GGA-PBEsol gives Bi2CaSO3 in Cm a volume of 20.5 Å³ per atom. BEEF-vdW predicts that InMo2C in R3m has a volume of 14.9 Å³ per atom. r2SCAN+D4 gives B3 beryllium selenide (10 GPa) a volume of 15.4 Å³ per atom. SevenNet-0 (machine-learned potential) predicts that Zn2Li2PSb in R3m has a volume of 19.0 Å³ per atom. rev-vdW-DF2 gives Hf2S2SeTe in P3m1 a volume of 24.4 Å³ per atom. HSE gives CdAu2I4 in P-42m a volume of 38.0 Å³ per atom. GGA-PBEsol predicts that HfZr2Rh in P4/mmm has a volume of 19.4 Å³ per atom. SevenNet-0 (machine-learned potential) gives Ca2MgAsSb in Cmc21 a volume of 28.3 Å³ per atom. BEEF-vdW predicts that ordered W0.5Mo0.5Si in P-6m2 has a volume of 15.0 Å³ per atom. MS-PBEl gives Ga4In2PtPdLa2 in C222 a volume of 20.9 Å³ per atom. HSEsol predicts that HgTlGaSnBr4 in Cm has a volume of 30.9 Å³ per atom. CAM-B3LYP gives Ga2InBSb3P in Cm (biaxially strained by -1% in the (010) plane) a volume of 24.8 Å³ per atom. vdW-DF2 gives CdHfSc4 in P4/mmm a volume of 24.1 Å³ per atom. MACE-MPA-0 (machine-learned potential) gives AlGaCu in I4mm a volume of 15.0 Å³ per atom. HSE predicts that VNa3S2Se2 in Fmm2 has a volume of 23.6 Å³ per atom. HSE06+D3(BJ) gives ordered Al0.5Ga0.5Se2 in P1 a volume of 24.2 Å³ per atom. r²SCAN gives Al2GaInB2Sb6 in Cm a volume of 26.5 Å³ per atom. OFR2 predicts that AlLi2 in Cmcm has a volume of 16.2 Å³ per atom. GGA-PBEsol gives SnAuZr4C2 in P-6m2 a volume of 17.1 Å³ per atom. PET-OMat-S (machine-learned potential) predicts that CrNb3C4 in Pm-3m (biaxially strained by +2% in the (001) plane) has a volume of 11.3 Å³ per atom. GAM predicts that HgCd5Se4Te2 in P3m1 (uniaxially strained by +4.5% along [11-20]) has a volume of 34.6 Å³ per atom. In the lab, InZr3 (Pm-3m) shows a volume of 22.18 Å³/atom (diffraction). TPSS gives InZr3 in Pm-3n a volume of 22.1 Å³ per atom. LDA gives GaZn3 in I4/mmm a volume of 14.3 Å³ per atom. PET-MAD-S 1.6 (machine-learned potential) predicts that TaTiCSi in Pmm2 has a volume of 13.8 Å³ per atom. optB88-vdW predicts that IrAuS2 in R-3m has a volume of 19.7 Å³ per atom. optPBE-vdW gives Al3ScMg2O8 in Cm a volume of 9.4 Å³ per atom. HSE gives InB3As2Sb2 in P-4m2 a volume of 19.0 Å³ per atom. HSE predicts that CsOsF6 (caesium hexafluoroosmate(V)) in R-3 has a volume of 19.7 Å³ per atom. GGA-PBEsol gives InLaCa2N in P4/mmm a volume of 24.2 Å³ per atom. HSE predicts that AlMo in Fd-3m has a volume of 14.7 Å³ per atom. r²SCAN predicts that K2RbCsI4 in P2/m (1 GPa) has a volume of 46.0 Å³ per atom. SCAN+rVV10 predicts that InAgRh2 in P4/mmm has a volume of 15.7 Å³ per atom.